Simulation summary

According to HISS+SOC, orthorhombic VWNbC3 in Imm2 has a calculated band gap of 0.0 eV.
According to DD-RSH-CAM, rhombohedral RbNa2LaI6 in R3 has a calculated band gap of 5.9 eV.
According to PBEsol, PtIrNi2Si2 in P3m1 has a calculated band gap of 0.0 eV.
According to r2SCAN+rVV10, MgZnSe2 in R3m has a calculated band gap of 2.2 eV.
According to HSE06, tetragonal Nb3IrPd2 in P4/mmm has a calculated band gap of 0.0 eV.
At the HSE06 level, trigonal GeSi3 in P3m1 shows a calculated band gap of 1.0 eV.
At the HSEsol level, Cu2VS4 in P-42m shows a calculated band gap of 0.0 eV.
According to DD-r2SCANH, monoclinic Na2ScSbTe4 in P2/m has a calculated band gap of 1.6 eV.
According to TPSSh, tetragonal Al8NP7 in P-4m2 (at p = 1.5 GPa) has a calculated band gap of 1.5 eV.
At the LMBJ level, pyroxene-type BiGaO3 shows a calculated band gap of 3.3 eV.
According to B3LYP, triclinic GaPS2TeSe in P1 (with the lattice vectors of AlPS2TeSe) has a calculated band gap of 2.5 eV.
At the v2-sregTM level, Hf2MoPd in Fm-3m shows a calculated band gap of 0.0 eV.
According to r²SCAN, monoclinic Mg4STe3 in Cm has a calculated band gap of 2.6 eV.
According to HSE06, Zn3CdSSe2Te in Cm has a calculated band gap of 1.8 eV.
According to rVV10, cubic MnGa4 in Im-3m (+2% biaxial (111) strain at constant perpendicular cell length) has a calculated band gap of 0.0 eV. In experiments on unstrained MnGa4 (Im-3m), the band gap is 0 eV (a metal, no gap).
At the HISS level, rhombohedral CsNa2LaCl6 in R3 shows a calculated band gap of 7.2 eV.
At the PBE0+SOC level, rhombohedral BaMgS2O8 in R-3 shows a calculated band gap of 8.9 eV.
According to PBEsol, HP3-silicon disulfide has a calculated band gap of 2.9 eV.
According to r²SCAN, Ge5SSe3Te in R3m (+1% biaxial strain in the (0001) plane) has a calculated band gap of 0.5 eV.
According to HSE06, orthorhombic WCoPt in Imm2 (+2% axial strain along [010] at fixed cross-section) has a calculated band gap of 0.0 eV.
According to HSE12s, tetragonal NiAgSn in I4/mmm has a calculated band gap of 0.0 eV.
At the mTASK level, rock-salt ZnO in Fm-3m shows a calculated band gap of 2.2 eV. In the lab, ZnO (wurtzite, P63mc) shows a band gap of 3.37 eV (bulk).
At the OFR2 level, trigonal ZrSn2S4Se2 in P3m1 (at p = 1 GPa) shows a calculated band gap of 0.7 eV.
According to r²SCAN, triclinic Sr2Ga2Al2Te5S3 in P1 has a calculated band gap of 2.0 eV.